First-principles data

Crystal & Symmetry & System & expt. & Theory & Computed band gap E$_g$ [eV] \\
\hline
Sc6Ru5Co & Immm & (001) surface, 6.7 Å film & - & HISS & 0.00 \\
TmFe2Si2 & I4/mmm & (100) surface, 3.9 Å film & - & r2SCAN meta-GGA & 0.00 \\
(11-20) rhombohedral In$_5$N$_3$P$_2$ surface & R3m & 5.6 Å thick & - & r²SCAN+D3(BJ)-ATM & 0.67 \\
Y5HfP6 & C2/m & - & - & GGA-PBEsol & 0.00 \\
Fe3CoN4 & P-43m & - & - & rSCAN & 0.00 \\
(100) monoclinic Rb$_2$AuCuTe$_2$ surface & C2/m & 8.0 Å thick & - & HISS+SOC & 2.29 \\
MgPtGa3 & I4mm & - & - & MS-B86bl & 0.00 \\
(110) monoclinic LaZnAl surface & C2/m & 7.9 Å thick & - & r²SCAN+SOC & 0.00 \\
(100) tetragonal Cd$_5$S$_2$Se$_3$ surface & I-4m2 & 4.2 Å thick & - & HSE06 hybrid DFT & 2.76 \\
(100) tetragonal RuAl$_3$ surface & P4$_2$/mnm & 9.7 Å thick & - & HSEsol & 0.00 \\
(001) monoclinic AuSn$_3$Sb surface & P2$_1$/c & 5.9 Å thick & - & r2SCAN meta-GGA & 0.00 \\
cubic perovskite CsCdBr3 & Pm-3m & - & CsCdBr3 (P63/mmc): optical gap 4.1 eV (experimental value quoted from earlier work) & LAK & 1.70 \\
orthorhombic HfNAt & Pmmn & 2D slab, 1-layer & - & HSE06+D3 & 2.02 \\
(110) full-Heusler Ba$_2$AuSb surface & - & 11.5 Å thick & - & r²SCAN+D3(BJ) & 0.66 \\
ScZr4N5 & - & (110) film, about 10 Å thick ({210} on the underlying cubic axes), with P for the outermost N & - & HSE06 hybrid DFT & 0.00 \\
monoclinic Ni$_2$Cu & C2/c & - & - & WC & 0.00 \\
MnNi3Ga2 & P-3m1 & (10-10) surface, 7.0 Å film & - & HSE06 hybrid DFT & 0.00 \\
orthorhombic ScIn$_3$Cr$_2$O$_{12}$ & Amm2 & - & - & DD-r²SCANH & 3.48 \\
(001) monoclinic Ti$_2$Fe$_3$Pt$_4$ surface & C2/m & 15.3 Å thick & - & HSE06 hybrid DFT & 0.00 \\
monoclinic Li$_5$AgV$_2$S$_6$Se$_2$ & Cm & - & - & HSEsol & 2.37 \\
monoclinic Fe$_8$Ni$_2$In$_3$Ga & Pm & - & - & GGA-PBEsol & 0.00 \\
monoclinic V$_4$Cr$_3$Mo$_2$ & Cm & - & - & vdW-DF2 & 0.00 \\
rhombohedral HfSnPtSe$_6$ & R3 & 2D slab, 1-layer & - & HISS & 1.87 \\
Rb2O & R-3m & - & - & HSE06 hybrid DFT & 1.24 \\
rhombohedral NiCu$_3$ & R-3m & - & Cu0.75Ni0.25 (alloy, Fm-3m): band gap 0 eV (metallic, no gap) & HSE06 hybrid DFT & 0.00 \\
orthorhombic Fe$_2$CoNi$_5$ & Cmmm & - & - & DFT-LDA & 0.00 \\
orthorhombic Zr$_4$Fe$_2$As$_3$ & Amm2 & - & - & DFT-LDA & 0.00 \\
orthorhombic W$_2$Pt$_3$Pd & Pmm2 & - & - & DFT-LDA & 0.00 \\
monoclinic InSbSe & Cm & 2D slab, 2L & - & HSE03 & 1.40 \\
triclinic Rb$_2$Al$_2$As$_2$O & P-1 & - & - & CAM-B3LYP & 5.19 \\
monoclinic MgCd$_2$Cl$_6$ & C2/m & - & - & HSEsol & 5.06 \\
(110) tetragonal PtAg$_3$Zn$_4$ surface & P4/mmm & 6.1 Å thick & - & HSE06 hybrid DFT & 0.00 \\